TaV2W3 [Amm2]; PET-OMAD-S (machine-learned potential) (remark: without LO-TO splitting); highest zone-center phonon 260 cm⁻¹
double perovskite AlO6Sr2Ta [Fm-3m]; r2SCAN+D3(BJ)-ATM (remark: without LO-TO splitting); highest zone-center phonon 876 cm⁻¹
cubic ordered Ta0.75Nb0.25CoGe [P-43m]; DFT (PBEsol) (remark: without LO-TO splitting); highest zone-center phonon 319 cm⁻¹
orthorhombic CrRh5 [Cmmm]; DFT (PBEsol) (remark: without LO-TO splitting); highest zone-center phonon 269 cm⁻¹
orthorhombic As3BiGa4 [Amm2]; PET-OMAD-S (machine-learned potential) (remark: without LO-TO splitting); highest zone-center phonon 247 cm⁻¹
AlB2 [P6/mmm], -1% uniaxial strain along [0001]; MACE-MPA-0 (machine-learned potential) (remark: without LO-TO splitting); highest zone-center phonon 633 cm⁻¹; vs measured: unstrained AlB2 (hexagonal AlB2-type, P6/mmm): highest zone-centre phonon 980 cm⁻¹ (Raman scattering)
NaAu2AlF6 [R-3], on the lattice of NaAg2AlF6; DFT (PBEsol) (remark: without LO-TO splitting); highest zone-center phonon 549 cm⁻¹
hexagonal Mo3N5Ru2 [P-6m2]; DFT (PBEsol) (remark: without LO-TO splitting); highest zone-center phonon 616 cm⁻¹
rhombohedral ordered Cd0.2Hg0.2Zn0.6S [R3m]; DFT (PBEsol) (remark: without LO-TO splitting); highest zone-center phonon 338 cm⁻¹
Al2O3 [P63/mmc], at 4 GPa; DFT (PBEsol) (remark: without LO-TO splitting); highest zone-center phonon 863 cm⁻¹; vs measured: Al2O3 (corundum, R-3c) at ambient pressure: highest zone-centre phonon 751 cm⁻¹ (ceramic, Raman backscattering)
MnPd2PtO6 [Cmmm], +1.5% biaxial strain in the (001) plane; DFT (PBEsol) (remark: without LO-TO splitting); highest zone-center phonon 716 cm⁻¹
tetragonal SiZn4 [I-42m]; DFT (r2SCAN) (remark: without LO-TO splitting); highest zone-center phonon 323 cm⁻¹
monoclinic BaCF [C2/m], +2.4% (001) biaxial strain, out-of-plane dimension fixed; DFT (PBEsol) (remark: without LO-TO splitting); highest zone-center phonon 1855 cm⁻¹
CGaNb2 MAX phase [P6_3/mmc], +2.4% (11-20) biaxial strain, out-of-plane dimension fixed; PET-MAD-S 1.6 (machine-learned potential) (remark: without LO-TO splitting); highest zone-center phonon 591 cm⁻¹
zinc-blende GaSb; DFT (PBEsol) (remark: without LO-TO splitting); highest zone-center phonon 220 cm⁻¹; vs measured: highest zone-centre phonon 226 cm⁻¹ (by Raman scattering, on a bulk sample)
tetragonal GeS2 [I-42d], +1.2% isotropic strain within the (110) plane; rev-vdW-DF2 (remark: doubtful: it relaxed to a cell whose proportions differ from the given one's by over 8%; without LO-TO splitting); highest zone-center phonon 377 cm⁻¹